* Tl3Pd2Y in P6/mmm: r2SCAN cell volume per atom 22.8 Å3/atom
* Co4Mn2SiGe in P4/mmm, (001)-plane biaxial strain: +2%: PBEsol cell volume per atom 11.2 Å3/atom
* Na2ScTiS4 in P2/m: PBEsol cell volume per atom 18.7 Å3/atom
* SnNiPtMn in F-43m, at p = 4 GPa: PET-OMat-S (machine-learned potential) cell volume per atom 15.0 Å3/atom
* ReTa2 in I4/mmm: r²SCAN+rVV10 cell volume per atom 16.6 Å3/atom
* NiHf4Ta5 in P4/mmm: r2SCAN cell volume per atom 18.9 Å3/atom
* Li2SiTeO6 in R3: PET-OMat-S (machine-learned potential) cell volume per atom 10.2 Å3/atom
* CdPbSSe in R-3m: PBEsol cell volume per atom 23.8 Å3/atom
* Co2Fe2Mn3 in Fmmm, under uniaxial strain of +1.6% in the [001] direction: r2SCAN cell volume per atom 12.9 Å3/atom
* zinc-blende CdSe in F-43m: Stillinger-Weber (force field) cell volume per atom 27.7 Å3/atom [lab value: CdSe (P63mc): volume 28.05 Å³/atom (diffraction)]
* GeS2 in Ibam: PBEsol cell volume per atom 27.5 Å3/atom [lab value: GeS2 (I-42d): volume 22.88 Å³/atom (diffraction)]
* SnAl2MgO6 in P-3m1: rev-vdW-DF2 cell volume per atom 11.3 Å3/atom
* Co3Pt in P-6m2: r²SCAN+rVV10 cell volume per atom 12.1 Å3/atom
* Y7Ir2Te2 in Imm2, +1.5% biaxial strain in the (010) plane: PBEsol cell volume per atom 26.2 Å3/atom
* ZnS in P3m1, -1.6% biaxial strain in the (11-20) plane: PBEsol cell volume per atom 18.9 Å3/atom [lab value: unstrained ZnS (10-layer polytype, P63mc): volume 19.76 Å³/atom (diffraction)]
* ZnPbSrSb2 in Cmc21: PBEsol cell volume per atom 29.3 Å3/atom